Crystal  Space group  Case  measured  Theory  Remark  Volume [Å³ per atom]
Mg5 Pb1 Se6  #156  -  -  PBE  -  29
CdCl2-type NiCl2  #166  -3% equibiaxial strain in (0001)  unstrained NiCl2 (R-3m): volume = 20.31 Å³/atom (diffraction)  vdW-DF-C09  -  18
O6 Sb2 W1  #41  -1% equibiaxial strain in (010)  unstrained O6 Sb2 W1 (P-1): volume = 14.04 Å³/atom (295 K, diffraction)  PBEsol  -  13
Si1 Ti1  #65  -  -  PET-OMat-S (machine-learned potential)  -  15
Ge1 Hf1 O8 Zr2  #8  -  -  SevenNet-0 (machine-learned potential)  -  14
Li4Mn3NiO8  R-3m  -  -  PET-OMat-S (machine-learned potential)  not the ground state  9
As1 Ga4 P2 Sb1  #25  +1% equibiaxial strain in (100)  -  PBE  -  24
Hf2 S8 Sn1 Ti1  #8  -1.5% equibiaxial strain in (100)  -  MACE-MPA-0+D3(BJ) (machine-learned potential)  -  21
Ag1 Cu3 Ni2 Sn2  #38  at 8 gigapascals  -  LDA  -  13
NaPbI3  Pm-3m  -  -  PET-OMAD-S (machine-learned potential)  -  48
ThCr2Si2-type BaPd2As2  -  -  -  rSCAN  -  21
Os1 Ta2 W1  #225  -  -  r2SCAN  -  16
InGa3Al4N8  Cm  -  -  MACE-MPA-0 (machine-learned potential)  -  12
Al1 Cu1 Te2  #166  -  -  SevenNet-l3i5 (machine-learned potential)  -  22
FeCl2  R-3m  -  volume = 21.91 Å³/atom (diffraction)  rev-vdW-DF2  -  20
FeCo2Pt  P-6m2  -  -  PET-OMat-S (machine-learned potential)  -  13